- TaCo2Al (space group Fm-3m), +2% biaxial strain in the (110) plane, other dimensions held: OFR2 density of states within about 0.2 eV of the Fermi level 0.234 states/eV per atom, mean Fermi velocity 4.330 10⁵ m/s, spin polarisation near the Fermi level 99.99 %, largest spin moment on one atom 1.068 μB, energy relative to the unstrained cell 14.67 meV/atom, mean in-plane stress, positive in tension 9.503 GPa [expt.: unstrained TaCo2Al (Fm-3m): ordered moment 0.75 μB (for Co)]
- Ba<sub>3</sub>Bi<sub>2</sub> (space group R-3c): DFT-PBEsol density 5.303 g/cm³, mean distance to the nearest neighbour 3.452 Å, lattice constant a 8.860 Å, lattice constant c 22.94 Å, mean distance from the Ba site to its 4 nearest neighbours 3.497 Å
- SrAgSb (space group P-6m2): DFT-PBEsol (remark: without LO-TO splitting) highest zone-center phonon 175 cm-1
- Ag4In (space group R-3m): DFT (LDA) volume 17.3 Å³/atom